MgHgPbSiP$_{4}$ (I-4); LDA; volume per atom 22.9 Å3/atom
bismuth telluride (Bi$_{2}$Te$_{3}$) (R3m); r2SCAN+D3(BJ); volume per atom 35.4 Å3/atom; vs expt.: Bi2Te3 (R-3m): volume = 33.87 Å³/atom (diffraction)
Y$_{3}$AuZn$_{2}$Ga$_{3}$ (P-62m); PBEsol; volume per atom 19.4 Å3/atom
W$_{2}$Co$_{3}$ (Fdd2); EAM (force field) (remark: doubtful: it relaxed to a cell whose proportions differ from the given one's by over 8%); volume per atom 12.9 Å3/atom
Ti2Ge (P-62m); PBEsol; volume per atom 15.9 Å3/atom
Y3Pd2Zn (P-3m1); r²SCAN; volume per atom 21.8 Å3/atom
LiInSi2O6 (C2/c); HSE06; volume per atom 11.3 Å3/atom; vs expt.: volume = 11.19 Å³/atom (diffraction)
In$_{2}$AlBAs$_{4}$ (Amm2); PBEsol; volume per atom 22.8 Å3/atom
UWN4 (P4/mmm); PBEsol+SOC; volume per atom 10.7 Å3/atom
MgLaPdSi$_{2}$ (I-4m2); PET-MAD-S 1.6 (machine-learned potential); volume per atom 19.5 Å3/atom
BaHfP2O8 (C2/m); HSE06; volume per atom 15.0 Å3/atom
CdZn5Se4Te2 (P31m); PBEsol; volume per atom 25.1 Å3/atom